Calculated properties

| Compound | Space group | System | Theory | Remark | Result | lab value |
|---|---|---|---|---|---|---|
| tetragonal ZrAlGa2 | P4/mmm, tetragonal | keeping the ZrZnGa2 lattice | r2SCAN | - | average nearest-neighbor distance 2.850 Å; mean distance between the aluminum site and the 12 closest atoms 2.859 Å | - |
| tetragonal Cs2K2OAt2 | I4/mmm, tetragonal | - | r2SCAN+D3(BJ) | - | frequency of the lowest Γ-point optical mode (negative values denote imaginary frequencies) 27.08 cm-1; ε_∞ (isotropic average) 3.141; polarization-averaged long-wavelength refractive index 1.772 | - |
| tetragonal HfTiN2S | I4mm, tetragonal | - | SCAN | - | cell volume per atom 18.1 Å3/atom | - |
| hexagonal NbCd2 | P6/mmm, hexagonal | - | HSE06 | - | cell volume per atom 19.5 Å3/atom | - |
| tetragonal NiCo2Al3 | P4/mmm, tetragonal | - | PBEsol | - | E_form -0.63 eV/atom | - |
| orthorhombic W2Co3Al | Cmmm, orthorhombic | keeping the Ti2Co3Al lattice | r2SCAN | - | average nearest-neighbor distance 2.529 Å; mean distance between the tungsten site and the 8 closest atoms 2.554 Å | - |
| Rh3AsP | I212121 | +0.8% biaxial strain in the (100) plane | r2SCAN | without LO-TO splitting | top zone-centre optical mode 398 cm-1 | - |
| LiZn2AlS4 | I-42m | - | TM | doubtful: it includes the strain energy of another functional's geometry | E_form -1.05 eV/atom | - |
| orthorhombic Mn6AlGa2Si3 | Immm, orthorhombic | - | MACE-MPA-0 (machine-learned potential) | - | bulk modulus K 127 GPa | - |
| Na2Pt | Fm-3m | - | r2SCAN | - | cell volume per atom 25.2 Å3/atom | - |
| VPt | P4/mmm | -2% biaxial strain in the (001) plane | r2SCAN | - | cell length a 2.631 Å; c-axis lattice parameter 3.941 Å; density 14.98 g/cm³; average nearest-neighbor distance 2.631 Å; d_min(Pt–first shell) 2.631 Å; d_max from Pt to its first coordination shell 2.710 Å | unstrained VPt (P4/mmm): a = 2.694, c = 3.88 Å (diffraction) |
| RhCuTe4 | P2/m | - | HSE06 | - | frequency of the lowest Γ-point optical mode (negative values denote imaginary frequencies) 60.49 cm-1 | - |
| tetragonal Ti3TaMoAl | I4/mmm, tetragonal | - | r2SCAN | - | N(E) within ~0.4 eV of E_F 1.188 states/eV per atom | - |
| rhombohedral CsAg2CeCl6 | R3, rhombohedral | keeping the CsNa2CeCl6 lattice | PBEsol | - | magnetization M 0.10 μB/atom | - |
| PbNbO3 | Pm-3m | - | AM05 | - | frequency of the lowest Γ-point optical mode (negative values denote imaginary frequencies) 20.05 cm-1 | - |
| monoclinic TiSn2Se6 | C2/m, monoclinic | keeping the ZrSn2Se6 lattice | rVV10 | - | frequency of the lowest Γ-point optical mode (negative values denote imaginary frequencies) -100.7 cm-1 | - |
| HP-Bi2O3 | P31c, trigonal | biaxially strained by +0.8% in the (0001) plane | r2SCAN | - | static dielectric constant ε_0 37.8 | unstrained Bi2O3 (P21/c): static permittivity = 40 |
| monoclinic Na4AuIBrCl | P2/m, monoclinic | uniaxially strained by -1.6% along [001] | MACE-MPA-0 (machine-learned potential) | - | total energy per atom referenced to zero strain 0.496 meV/atom; applied uniaxial stress (σ > 0 for tension) -0.346 GPa | - |
| hexagonal LiNbO2 | P6_3/mmc, hexagonal | biaxially strained by +2% in the (10-10) plane | r2SCAN | - | cell volume per atom 9.8 Å3/atom | unstrained LiNbO2 (P63/mmc): volume = 9.66 Å³/atom (diffraction) |
| monoclinic IrSbP | P2_1/c, monoclinic | biaxially strained by +1.5% in the (001) plane | r2SCAN | without LO-TO splitting | top zone-centre optical mode 445 cm-1 | - |
| monoclinic Ag2PbBr4 | C2/m, monoclinic | biaxially strained by -0.75% in the (010) plane | r2SCAN | doubtful: it relaxed to a cell whose proportions differ from the given one's by over 8% | cell volume per atom 31.4 Å3/atom | - |
| trigonal Cd3Hg3Se5Te | P3m1, trigonal | biaxially strained by -1% in the (10-10) plane | r2SCAN | - | c-axis lattice parameter 21.34 Å; density 6.761 g/cm³; average nearest-neighbor distance 2.670 Å; d_min(Se–first shell) 2.642 Å; d_max from Se to its first coordination shell 2.681 Å; strain perpendicular to the (10-10) plane 1.168 % | - |
| orthorhombic BaScLiSSe2 | Cmcm, orthorhombic | biaxially strained by +1% in the (100) plane | r2SCAN+D3(BJ)-ATM | - | cell volume per atom 23.5 Å3/atom | - |
| triclinic PN2F5 | P1, triclinic | - | HSE06+D3(BJ) | - | cell volume per atom 17.2 Å3/atom | - |
| cubic Mn3Si | Pm-3n, cubic | - | PET-OMat-S (machine-learned potential) | - | frequency of the lowest Γ-point optical mode (negative values denote imaginary frequencies) 174.0 cm-1 | - |
| orthorhombic InBPAs | Pmm2, orthorhombic | - | PBEsol | - | bulk modulus K 90 GPa | - |
| alpha-Ta | - | uniaxially strained by -1% along [001] | HISS+SOC | - | N(E) within ~0.2 eV of E_F 1.014 states/eV per atom; Fermi-surface average of v_F 6.987 10⁵ m/s | - |
| tetragonal GdSnO | P4/nmm, tetragonal | - | MS-PBEl | - | N(E) within ~0.2 eV of E_F 0.204 states/eV per atom; DOS spin polarization near E_F 3.49 %; maximum spin magnetic moment on a single atom 6.818 Bohr magnetons | - |
| tetragonal HfTiTaN3 | I4mm, tetragonal | - | r2SCAN+SOC | - | cell volume per atom 10.7 Å3/atom | - |
| monoclinic La6As3PSe2 | C2, monoclinic | - | r2SCAN | - | density 5.951 g/cm³; average nearest-neighbor distance 3.035 Å; cell length a 7.521 Å; b 13.06 Å; c-axis lattice parameter 7.517 Å; angle between the a and c axes of the conventional cell 109.5 deg | - |
| orthorhombic Mn2RuSi | Pmmm, orthorhombic | - | PBEsol | doubtful | cell volume per atom 11.8 Å3/atom | - |
| chalcopyrite AgGaTe2 | - | uniaxially strained by -1.5% along [110] | r2SCAN | - | total energy per atom referenced to zero strain 1.094 meV/atom; applied uniaxial stress (σ > 0 for tension) -0.760 GPa | - |